Calculated properties

Na$_3$TaTe$_4$ [P$\bar{4}$3m]; HSE06; calculated band gap E$_g$ 2.66 eV
ZnGa$_2$GeN$_4$ [I$\bar{4}$]; HSE06; calculated band gap E$_g$ 2.87 eV; vs measured: ZnGa2GeN4 (alloy, P63mc): band gap = 3.02 eV